DFT results

crystal  symmetry  system  functional  remark  result  measured
Ag2RuLa4  C2/m  pressure: 6 GPa  DFT (LDA)  -  density of states within about 0.2 eV of the Fermi level 0.794 states/eV per atom  -
PbCoZrLi  P42/mmc  -  r2SCAN+rVV10  -  volume 16 Å³/atom  -
strontium acetylide (SrC2)  P-1  -  WC  -  volume 19 Å³/atom  SrC2 (I4/mmm): volume = 19.09 Å³/atom (diffraction)
SnIn2Rh6Ti3  Immm  -  DFT-r2SCAN  -  computed band gap 0.0 eV  -
BeHg3S4  P-43m  -  DFT-HSE06  -  computed smallest direct gap 1.519 eV  -
AuNi2Fe  R-3m  (0001) plane strained biaxially by +1.5%  OFR2  -  magnetic moment 1.1 μB/atom  -
Bi3Cd2MnS6  C2/m  lattice fixed to that of MnCo2Bi3S6  DFT-r2SCAN  -  magnetic moment 0.2 μB/atom  -
In4Al2N3P3  P3m1  -  LAK  -  density of states within about 0.4 eV of the Fermi level 0.059 states/eV per atom  -
SrSbS4  P-1  -  r2SCANh  -  computed band gap 1.8 eV  -
V9O17  P-1  (001) plane strained biaxially by +0.75%  DFT-HSE06  doubtful: the run may have ended in a false, metastable or unconverged electronic or spin state  computed band gap 0.0 eV  -
Cu4RuTa  F-43m  -  DFT-r2SCAN  -  density of states within about 0.2 eV of the Fermi level 0.597 states/eV per atom; shear modulus (Hill average) 81.82 GPa; Young's modulus (Hill average) 218.6 GPa; elastic constant C11 364.4 GPa; elastic constant C12 151.2 GPa; elastic constant C44 68.48 GPa  -
AgCu  P4/mmm  -0.75% uniaxial strain along [110]  DFT-r2SCAN  -  volume 14 Å³/atom  -
AlB2  P6/mmm  -2% uniaxial strain along [1-100]  DFT-HSE06  -  density of states within about 0.2 eV of the Fermi level 0.107 states/eV per atom; energy relative to the unstrained cell 5.954 meV/atom; uniaxial stress, positive in tension -11.41 GPa  -
Sc8ZrP6  R-3  at 1.5 GPa  PET-OMAD-S (machine-learned potential)  -  shear modulus (Hill average) 43.68 GPa; Young's modulus (Hill average) 110.8 GPa; elastic constant C11 136.2 GPa; elastic constant C12 57.83 GPa; elastic constant C13 54.99 GPa; elastic constant C33 114.3 GPa  -
Y2CoRu2  Immm  -  MACE-MPA-0 (machine-learned potential)  -  shear modulus (Hill average) 32.63 GPa; Young's modulus (Hill average) 89.06 GPa; Poisson's ratio (Hill average) 0.365; longitudinal speed of sound in a polycrystal 4.559 km/s; transverse speed of sound in a polycrystal 2.102 km/s; elastic Debye temperature 260.9 K  -
V11Co  Immm  +2.4% uniaxial strain along [001]  HISS  -  computed band gap 0.0 eV  -
La2Fe2O3S2  I4/mmm  +2.4% uniaxial strain along [110], other dimensions held  PBEsol+DMFT  -  computed band gap 2.3 eV  -
MnH12TeO9  R3  pressure: 3 GPa  DFT-HSE06  -  magnetic moment 0.2 μB/atom  -
ZnGeSe  P3m1  -  DFT (LDA)  -  density of states within about 0.2 eV of the Fermi level 0.319 states/eV per atom; mean Fermi velocity 8.499 10⁵ m/s  -
NaHO  P4/nmm  -  r2SCAN+D3(BJ)  -  formation energy -1.5 eV/atom  NaHO (rhombic, Cmcm): formation enthalpy = -425 kJ/mol (298 K)
Ga3RuSc3Ge2  P-62m  -  WC  -  density of states within about 0.2 eV of the Fermi level 0.301 states/eV per atom  -
Al3PtMn2  Pmmm  ↑↑↓↓ spin order  DFT-HSE06  -  magnetic moment 0.0 μB/atom  -
Sc6CrIr5  Immm  at 1.5 GPa  DFT-PBEsol  -  volume 16 Å³/atom  -
infinite-layer NiYO2  P4/mmm  -  MACE-MPA-0 (machine-learned potential)  -  volume 12 Å³/atom  -